DFT results

r2SCAN gives orthorhombic CrFeIr2 in Pmmm, no. 47 (remark: doubtful: it relaxed to a cell whose proportions differ from the given one's by over 8%) a cell volume per atom of 13.5 Å^3/atom.
r2SCAN+rVV10 predicts that monoclinic Al4Ni7Y in Pm, no. 6 has a cell volume per atom of 12.9 Å^3/atom.
BEEF-vdW predicts that cubic AuCa2S6Sc in Fm-3m, no. 225 has a cell volume per atom of 23.3 Å^3/atom.
r2SCAN gives Nb12MoW3 in I4/mmm (+0.5% biaxial strain in the (001) plane) a cell volume per atom of 17.4 Å^3/atom.
PET-MAD-S 1.6 (machine-learned potential) gives monoclinic Mo3NbTaTi in P21/m, no. 11 a cell volume per atom of 16.6 Å^3/atom.
When AuBiSr (P63/mmc) is measured, the volume is 28.80 Å³/atom (diffraction). PBEsol gives hexagonal AuBiSr in P63/mmc, no. 194 a cell volume per atom of 29.0 Å^3/atom.
MACE-MPA-0 (machine-learned potential) gives tetragonal CoIn2S4 in I-4, no. 82 a cell volume per atom of 24.6 Å^3/atom.
EAM (force field) gives tetragonal AgAu3Cu3 in I4mm, no. 107 a cell volume per atom of 14.9 Å^3/atom.
PBEsol predicts that tetragonal ordered PbS0.25Te0.75 in P4/mmm, no. 123 (+1% uniaxial strain parallel to [001]) has a cell volume per atom of 32.0 Å^3/atom.
As measured, Li2UO4 (Pnma) has a volume of 11.73 Å³/atom (diffraction). revPBE0 predicts that Li2UO4 in Cmmm (remark: doubtful: it relaxed to a cell whose proportions differ from the given one's by over 8%) has a cell volume per atom of 13.5 Å^3/atom.
PBEsol gives Ni2CoSi in F-43m a cell volume per atom of 10.3 Å^3/atom.
PET-OMat-S (machine-learned potential) predicts that trigonal Co2Fe7 in P-3m1, no. 164 ((0001) in-plane biaxial strain of +1.5%) has a cell volume per atom of 11.7 Å^3/atom.
r2SCAN predicts that monoclinic GaIn3PSb3 in Pm, no. 6 has a cell volume per atom of 31.0 Å^3/atom.
PBEsol gives tetragonal CCrN4Nb4 in I4mm, no. 107 a cell volume per atom of 10.3 Å^3/atom.
r2SCAN predicts that tetragonal B7N4P3 in I-4m2, no. 119 (+2% uniaxial strain parallel to [100]) has a cell volume per atom of 8.3 Å^3/atom.
PBEsol predicts that monoclinic Al5Co2CuNi2 in P2/m, no. 10 has a cell volume per atom of 11.8 Å^3/atom.
mBEEF gives orthorhombic ordered Nb0.5Ta0.5 in Cmmm, no. 65 a cell volume per atom of 17.4 Å^3/atom.
optB88-vdW predicts that cubic CaO3Tl in Pm-3m, no. 221 has a cell volume per atom of 15.5 Å^3/atom.
r2SCAN+SOC predicts that hexagonal SnYZn in P63/mmc, no. 194 has a cell volume per atom of 23.1 Å^3/atom.
rVV10 predicts that trigonal Se5Sn3Te3V in P3m1, no. 156 has a cell volume per atom of 27.8 Å^3/atom.
r2SCAN predicts that trigonal Cs2Li4O6U in P-3m1, no. 164 has a cell volume per atom of 14.8 Å^3/atom.
HSE06 predicts that hexagonal AsHInNa in P63mc, no. 186 has a cell volume per atom of 21.5 Å^3/atom.
r2SCAN predicts that monoclinic Nb2Ta9 in C2/m, no. 12 has a cell volume per atom of 18.1 Å^3/atom.
GFN1-xTB (tight binding) predicts that trigonal Pt3S8Sn in P-3m1, no. 164 (remark: doubtful: it relaxed to a cell whose proportions differ from the given one's by over 8%) has a cell volume per atom of 16.6 Å^3/atom.